Calculated properties

Cu4MoO5 (P4mm, tetragonal), non-spin-polarized / r²SCAN / calculated electronic band gap 0.00 eV
Cu4PdO5 (Cccm, orthorhombic) / HSE / calculated electronic band gap 2.83 eV
Cs2SnI4 (Cmce, orthorhombic) / HSE / calculated electronic band gap 1.32 eV
Mn4O5(OH)3 (P1) / r2SCAN+U / calculated electronic band gap 0.19 eV
CaVC (Cmcm), no spin / r²SCAN / calculated electronic band gap 0.00 eV
BaYAuSe3 (C2/m, monoclinic) / HSE / calculated electronic band gap 2.50 eV
Cs5ZrTiF13 (P3m1, trigonal), start: r²SCAN / GW (G0W0@r2SCAN) / calculated electronic band gap 7.42 eV
LaTiO3 (P4/mbm) / r2SCAN+U / calculated electronic band gap 0.50 eV [experiment: LaTiO3 (Pnma): band gap 0.2 eV (300 K, optical conductivity)]
Bi (P6/mmm, hexagonal) / r2SCAN+rVV10 / calculated electronic band gap 0.00 eV [experiment: Bi (phase not stated): band gap 0.8 eV (monolayer, planar honeycomb bonded to SiC(0001), topologically nontrivial gap)]
CsRb5Te3 (P3m1) / HSEsol / calculated electronic band gap 2.60 eV
Li2HgS2 (I4/mmm, tetragonal) / r2SCANh / calculated electronic band gap 3.57 eV
SrCa2In2N4 (C2/m, monoclinic) / HSE / calculated electronic band gap 1.22 eV
Ag2Ir2O5 (P1, triclinic) / r²SCAN / calculated electronic band gap 0.00 eV
Hf6AlP2 (P-6, hexagonal) / r2SCAN+rVV10 / calculated electronic band gap 0.00 eV
Cs2AgRhCl6 (Fm-3m, cubic) / HSEsol / calculated electronic band gap 2.21 eV
Mn4SiB (P3m1, trigonal) / r²SCAN / calculated electronic band gap 0.00 eV